Calculated properties

With DFT-r2SCAN, we obtain for orthorhombic K$_{2}$AgTaS$_{4}$ in Fddd (remark: doubtful) an effective mass of electrons of 1.57 m₀.
With HSE06@PBE, we obtain for a 2D sheet of GeBiSbTe4 (remark: doubtful) an E$_{vac}$ − E$_{VBM}$ of 5.4 eV.
Calculations on orthorhombic GaB$_{2}$N$_{3}$ in Imm2 with rSCAN yield a theoretical band-gap energy of 3.4 eV.
Calculations on monoclinic InBAl$_{2}$As$_{4}$ in Pm with DFT (LDA) yield a lattice parameter along the a axis of 5.594 Å, a unit cell dimension b of 3.859 Å, a c of 7.796 Å, a crystallographic density D$_{x}$ of 4.729 g/cc, an average nearest-neighbor distance of 2.283 Å and a conventional unit-cell parameter β of 90.09 deg.
With vdW-DF-cx, we obtain for orthorhombic Pb$_{2}$NbSnO$_{6}$ in Pmm2 a N(E) within ~0.2 eV of E$_{F}$ of 0.129 states/eV per atom.
Calculations on trigonal Ag$_{9}$InSbBi in P3m1 with PET-OMAD-S (machine-learned potential) yield a volume per atom of 19 Å^3/atom.
Calculations on A7 Sb ((0001) plane strained biaxially by -2%) with DFT-PBEsol yield a softest optical mode frequency at q = 0 (negative if unstable) of 104.1 1/cm.
With DFT (LDA), we obtain for α-LiBi a N(E) within ~0.2 eV of E$_{F}$ of 0.311 states/eV per atom and an average band velocity magnitude at E$_{F}$ of 13.95 10⁵ m/s.
Calculations on orthorhombic ScTiN$_{2}$ in Pmmn (+2% uniaxial deformation along [010]) with PET-MAD-S 1.6 (machine-learned potential) yield a volume per atom of 10 Å^3/atom.
When unstrained CuO (monoclinic (tenorite), C2/c) is measured, the highest zone-centre phonon is 625 cm⁻¹ (powder, 300 K, Raman spectroscopy). With PET-OMat-S (machine-learned potential), we obtain for tetragonal CuO in P4$_{2}$/mmc ((001) plane strained biaxially by +1.5%) (remark: without LO-TO splitting) a highest optical phonon frequency at Γ of 523 1/cm.
Calculations on tetragonal Sc$_{2}$Ru$_{3}$Pd$_{3}$C$_{2}$ in P-4m2 with revPBE yield an enthalpy of formation of -0.3 eV atom⁻¹.
In experiments on unstrained Pd3Fe (Cu3Au type, Pm-3m), the saturation moment per atom is 1 μB (approximate value). Calculations on cubic Pd$_{3}$Fe in Pm-3m (in the Ni$_{3}$Fe lattice) with DFT-PBEsol yield a total magnetic moment per atom of 0.9 μB/atom.